First-principles data

According to r2SCAN, BiGaO3 in P4mm has a volume of 12.8 Å³/atom.
At the r²SCAN+U level, TiVO4 in Cm shows a volume of 11.3 Å³/atom.
At the r²SCAN+rVV10 level, InAsS4 in I-4 shows a volume of 25.3 Å³/atom.
According to r2SCAN, Ca2Cu2O5 in Pna2_1 has a volume of 12.8 Å³/atom.
At the r2SCAN level, Cs2SrV4O12 in P4/mmm shows a volume of 18.5 Å³/atom. In the lab, it shows a volume of 18.41 Å³/atom (diffraction).
According to r²SCAN+U, kagome-staircase Ni3V2O8 has a volume of 10.7 Å³/atom. Experiment gives it a volume of 10.65 Å³/atom (diffraction).
At the r²SCAN+rVV10 level, AgTaO(SeO3)2 in Cmcm shows a volume of 13.7 Å³/atom. In experiments on AgTaO(SeO3)2 (Cmcm), the volume is 13.96 Å³/atom (293 K, diffraction).
At the r²SCAN+rVV10 level, YOCl in R-3m shows a volume of 19.2 Å³/atom. Measurements on YOCl (P4/nmm) find a volume of 16.75 Å³/atom (diffraction).
At the r2SCAN level, orthorhombic Nd2TiO5 shows a volume of 14.8 Å³/atom. In the lab, it shows a volume of 14.61 Å³/atom (diffraction).
According to r2SCAN, GdBiO4 in P2_1/c has a volume of 13.8 Å³/atom.
At the r²SCAN+rVV10 level, K2BeI4 in P2_1/m shows a volume of 37.8 Å³/atom.
At the r2SCAN level, Ba4Ir3TaO12 in R-3m shows a volume of 13.8 Å³/atom.
At the r²SCAN+rVV10 level, BiPdTe in P2_13 shows a volume of 24.9 Å³/atom.
According to r²SCAN+U, Sm2MnTiO6 in P21/c has a volume of 12.2 Å³/atom. In the lab, Sm2MnTiO6 (P21/c) shows a volume of 12.14 Å³/atom (diffraction).
At the r²SCAN+rVV10 level, BaAl2S4 in Cccm shows a volume of 25.3 Å³/atom.
According to r²SCAN+rVV10, In4Se3S2 in C2/m has a volume of 24.4 Å³/atom.
According to r²SCAN+U+rVV10, CsVI3 in P6_3/mmc has a volume of 38.5 Å³/atom. Experiment gives it a volume of 38.72 Å³/atom (diffraction).
At the r²SCAN+U level, Ca2BiMnO6 in Cmc21 shows a volume of 14.5 Å³/atom.
According to r²SCAN+U, Sr3CuFe2O8 in Pmm2 has a volume of 12.2 Å³/atom.
According to r2SCAN, CsBePO4 in Pnma has a volume of 14.2 Å³/atom. Measurements on CsBePO4 (Pnma) find a volume of 14.15 Å³/atom (diffraction).
At the r²SCAN+rVV10 level, Ba3Mn2S6 in I4/mmm shows a volume of 25.1 Å³/atom.
According to r2SCAN, Tb2Mg in I4/mmm has a volume of 29.3 Å³/atom.
According to r2SCAN, BiNbO4 in C2/c has a volume of 13.9 Å³/atom. As measured, BiNbO4 (P-1) has a volume of 13.55 Å³/atom (diffraction).
At the r2SCAN level, Na4Mg3H10 in I4/mmm shows a volume of 11.7 Å³/atom.
According to r²SCAN+U, Ba7MnFe6F34 in C2/m has a volume of 15.3 Å³/atom. When it is measured, the volume is 15.23 Å³/atom (diffraction).
According to r²SCAN+rVV10, ordered Hf0.75Zr0.25S2 in R-3m has a volume of 23.0 Å³/atom.
At the r²SCAN+U level, K2NaFeO3 in Cmme shows a volume of 16.2 Å³/atom.
At the r2SCAN level, beta-Ag2Te in P21/c shows a volume of 23.1 Å³/atom. As measured, it has a volume of 22.58 Å³/atom (295 K, diffraction).
According to r²SCAN+U, BiFeSbO6 in P312 has a volume of 12.5 Å³/atom.
At the r2SCAN level, KTaO3 in Pm-3m shows a volume of 12.7 Å³/atom. Experiment gives KTaO3 (Pm-3m) a volume of 12.69 Å³/atom (298 K, diffraction).
At the r²SCAN+rVV10 level, Ag2HgGeTe3S in Cm shows a volume of 29.0 Å³/atom.
According to r²SCAN+U, rhodonite (CaMn4Si5O15) has a volume of 11.8 Å³/atom. Measurements on it find a volume of 11.68 Å³/atom (diffraction).